rhombohedral BiFeO3 (space group R3c) by r²SCAN+U fit to orders => magnon band width W_mag (fit to spin configurations) 82 meV, paramagnetic Curie temperature θ_p by total-energy mapping of magnetic orders -913 K, magnon velocity from energy mapping 28.6 km s⁻¹, Néel temperature in the mean-field approximation from a fit to the energies of magnetic configurations 785 K; vs experimental value: highest magnon energy = 72.5 meV (at 5 K, by inelastic neutron scattering, on co-aligned single crystals)
Co3Cr2F15 (space group #15) by r²SCAN+U fit to orders => magnon band width W_mag (fit to spin configurations) 63 meV, paramagnetic Curie temperature θ_p by total-energy mapping of magnetic orders -391 K, magnon velocity from energy mapping 13.0 km s⁻¹, Néel temperature in the mean-field approximation from a fit to the energies of magnetic configurations 447 K